compound, space group, theory, remark, result, experiment
gallium orthovanadate, "I-4, No. 82", DFT (r2SCAN), -, atomic volume 19.4 Å^3/atom, -
CaSc2O, "P4/nmm, No. 129", DFT (r2SCAN), -, formation energy per atom -1.52 eV per atom, -
La47NbAl16, "I4/mmm, No. 139", DFT-PBEsol, -, net magnetic moment μ 0.00 μB per atom, -
LaCu11Ga, "C2/m, No. 12", DFT (r2SCAN), -, net magnetic moment μ 0.00 μB per atom, -
Ta2Zn2N, P-3m1, DFT (r2SCAN), -, shear modulus 85 GPa; Young modulus 221 GPa, -
Hf2MnIr, "P4/mmm, No. 123", DFT (r2SCAN), -, bulk elastic modulus 202 GPa, -
FeBe2, "P3m1, No. 156", DFT (r2SCAN), the magnetic order is undecided, largest local moment 2.46 μB; magnetisation μ_0M 0.00 T; magnitude of the spin polarization at the Fermi level 0.00 %; FM stabilisation energy against the most favourable competing order -4 meV per magnetic atom, FeBe2 (P63/mmc): saturation moment per atom 0.65 μB (magnetization)
Zn2SnSiN4(010) surface, "Pmn21, No. 31", DFT (r2SCAN), -, γ_surf 1.21 J/m^2, -
Ba3Y2H12, P4/mbm, hybrid DFT (HSE06), -, calculated E_g (direct) 3.77 eV; calculated SOC-corrected band gap 3.21 eV, -
Y2GaSn(10-1) surface, "P21/m, No. 11", DFT-PBEsol, -, γ_surf 0.92 J/m^2, -
GaSnTaO6(100) surface, "P42nm, No. 102", DFT (r2SCAN), -, γ_surf 1.32 J/m^2, -
R8 elemental tin, -, DFT-PBEsol, -, formation energy per atom 0.07 eV per atom, "Sn (grey, Fd-3m): formation enthalpy -2.1 kJ/mol (relative to white Sn)"